PbGeTeO$_{6}$ [P312] | r²SCANh | calculated minimum direct energy gap 3.91 eV | calculated fundamental gap including spin–orbit effects 3.43 eV | density 6.82 g/cm³ | energy relative to competing phases -33 meV atom⁻¹
RuTeSe [P2$_{1}$3] | HSE06 | calculated minimum direct energy gap 1.37 eV
Li2MgTiO4 [P21/c] | r2SCAN | calculated minimum direct energy gap 5.44 eV
FeTlO3 [P6_3/mmc, no. 194] | HSE06 | calculated minimum direct energy gap 2.52 eV
Li$_{3}$Cr$_{2}$MoO$_{6}$ [C2/m] | r²SCAN+rVV10 | calculated minimum direct energy gap 2.33 eV
RbBr3 [Pnma] | HSE06 | calculated minimum direct energy gap 3.37 eV
scheelite-type NaIO$_{4}$ | HSE06 | calculated minimum direct energy gap 3.95 eV
Rb$_{2}$Cd(SeO$_{3}$)$_{2}$ [R$\bar{3}$m] | HSE06 | calculated minimum direct energy gap 5.64 eV | density 4.65 g/cm³ | energy relative to competing phases -15 meV atom⁻¹ [lab value: band gap 4.75 eV (powder, UV-vis diffuse reflectance)]
LuBr3 [P63/mmc] | HSE06 | calculated minimum direct energy gap 4.55 eV
Na$_{2}$Ba(O$_{2}$)$_{2}$ [C2/m] | HSE06 | calculated minimum direct energy gap 4.67 eV
FrTlLu$_{2}$Se$_{4}$ [P$\bar{6}$m2] | HSEsol | calculated minimum direct energy gap 2.29 eV | density 7.82 g/cm³ | energy relative to competing phases 3 meV atom⁻¹
Cu$_{2}$Cd$_{3}$P$_{10}$ [R3m] | HSE06 | calculated minimum direct energy gap 1.66 eV
K$_{2}$ReN$_{3}$ [Cmcm] | HSE06 | calculated minimum direct energy gap 1.39 eV
KMg4BiAs2 [R-3m] | HSE06 | calculated minimum direct energy gap 1.52 eV
c-HfO$_{2}$ | HSE06 | calculated minimum direct energy gap 5.41 eV [lab value: HfO2 (phase not stated): smallest direct gap 5.9 eV]
AgF2 [I4/mcm] | HSE06 | calculated minimum direct energy gap 1.08 eV [lab value: AgF2 (alpha-AgF2, Pbca): band gap 2.2 eV (ceramic, spectroscopic ellipsometry)]
NaSbSe$_{2}$ [Cc] | HSE06 | calculated minimum direct energy gap 1.31 eV [lab value: NaSbSe2 (Fm-3m): band gap 1.3 eV (298 K, approximate)]
AcTh$_{2}$PS$_{4}$ [P2$_{1}$2$_{1}$2$_{1}$] | HSE06 | calculated minimum direct energy gap 1.37 eV | calculated fundamental gap including spin–orbit effects 1.32 eV
BaPb2F6 [Immm] | PBE0 | calculated minimum direct energy gap 7.05 eV | density 6.71 g/cm³ | energy relative to competing phases 3 meV atom⁻¹
Sr$_{3}$Ho$_{4}$O$_{9}$ [R32] | HSE06 (remark: 4f levels left out) | calculated minimum direct energy gap 4.91 eV
paraelectric LiTaO$_{3}$ | HSE06 | calculated minimum direct energy gap 4.89 eV | density 7.41 g/cm³ | energy relative to competing phases 15 meV atom⁻¹ [lab value: LiTaO3 (R3c): smallest direct gap 4.9 eV (298 K), density 7.5 g/cm³ (single crystal)]
Sr$_{2}$MgP$_{2}$ [P2$_{1}$/c] | HSE06 | calculated minimum direct energy gap 2.23 eV
Al$_{2}$Se$_{3}$ [Pna2$_{1}$] | HSEsol | calculated minimum direct energy gap 3.24 eV | density 3.94 g/cm³ | energy relative to competing phases 36 meV atom⁻¹ [lab value: Al2Se3 (defect wurtzite, P63mc): band gap 3.1 eV (300 K), density 3.91 g/cm³]
YCuTe$_{2}$ [P2/m] | HSE06 | calculated minimum direct energy gap 1.21 eV
KCrTe2 [R-3m] | r²SCAN+rVV10 | calculated minimum direct energy gap 1.13 eV
S$_{2}$N$_{2}$ [P2$_{1}$/c] | HSE06 | calculated minimum direct energy gap 4.07 eV
Rb$_{2}$W$_{3}$Mo$_{3}$Te$_{6}$ [P$\bar{6}$] | HSE06 | calculated minimum direct energy gap 0.65 eV
NaCrO$_{2}$ [P6$_{3}$mc] | PBE | calculated minimum direct energy gap 1.92 eV
Sn2PtOsTa2 [I-42d, no. 122] | HSE06 | calculated minimum direct energy gap 1.58 eV
Lu$_{2}$CdTiO$_{6}$ [Pm] | HSE06 | calculated minimum direct energy gap 4.49 eV
LiSbS$_{2}$ [R$\bar{3}$m] | r2SCAN | calculated minimum direct energy gap 1.25 eV
vacancy-ordered double perovskite Cs$_{2}$SnBr$_{6}$ | r2SCAN | calculated minimum direct energy gap 1.83 eV